Sr3GaSb3 (P21/c): theory against experiment

Bulk modulus
- expt.: 39.4 GPa (speed of sound)
- calculated, r2SCAN+rVV10: 39 GPa

Density
- expt.: 4.92 g/cm³ (monoclinic, from X-ray cell)
- calculated, r2SCAN+rVV10: 4.93 g/cm³

Longitudinal speed of sound
- expt.: 3.75 km/s (polycrystal, 98% dense, 300 K, ultrasonic)
- calculated, r2SCAN+rVV10: 3.8 km/s

Volume
- expt.: 33.64 Å³/atom (diffraction)
- calculated, r2SCAN+rVV10: 33.59 Å³/atom

Transverse speed of sound
- expt.: 2.13 km/s (polycrystal, 98% dense, 300 K, ultrasonic)
- calculated, r2SCAN+rVV10: 2.2 km/s

Shear modulus
- expt.: 22.3 GPa (polycrystal, 98% dense, 300 K, ultrasonic sound velocities)
- calculated, r2SCAN+rVV10: 23.9 GPa